Calculated properties

ordered Mg0.5Zn0.5S [R-3m]
functional: r²SCAN
theoretical band gap: 2.43 eV

In [I4/mmm], +3% biaxial strain in the (100) plane
functional: r²SCAN
lattice constant c: 5.234 Å
density: 6.994 g/cm³
mean distance to the nearest neighbour: 3.146 Å
shortest distance from In to its first shell of neighbours: 3.146 Å
longest distance from In to its first shell of neighbours: 3.473 Å
strain normal to the (100) plane: -2.184 %
measured: unstrained In (A6, I4/mmm): a = 3.25, c = 4.95 Å (body-centred tetragonal cell); unstrained In (distorted ccp, I4/mmm): density = 7.31 g/cm³

cubic Laves phase Co2Nb
functional: r²SCAN
remark: without LO-TO splitting
highest zone-center phonon: 359 cm⁻¹

Al6RhTi [P4/mmm]
functional: HSE
volume: 14.9 Å³ per atom

alpha-tin(II) sulfide [Pnma], -2.25% biaxial strain in the (001) plane
functional: r²SCAN
lattice constant a: 11.09 Å
lattice constant b: 3.866 Å
lattice constant c: 4.705 Å
density: 4.965 g/cm³
mean distance to the nearest neighbour: 2.619 Å
shortest distance from Sn to its first shell of neighbours: 2.619 Å
measured: SnS (orthorhombic layered, Pnma): a = 3.98, b = 4.33, c = 11.18 Å (on the paper's own axes); unstrained SnS (orthorhombic, Pnma): density = 5.08 g/cm³

CdMgSTe [Pmm2]
functional: r²SCAN
remark: without LO-TO splitting
highest zone-center phonon: 316 cm⁻¹

ordered InAs0.8Sb0.2 [R3m]
functional: GGA-PBEsol
elastic constant C44: 21.66 GPa
Poisson's ratio (Hill average): 0.302
Vickers hardness (empirical estimate): 3.604 GPa
longitudinal speed of sound in a polycrystal: 3.869 km/s
transverse speed of sound in a polycrystal: 2.062 km/s
elastic Debye temperature: 222.1 K

F6GaTl [R-3]
functional: r²SCAN+D3(BJ)-ATM
remark: without LO-TO splitting
highest zone-center phonon: 596 cm⁻¹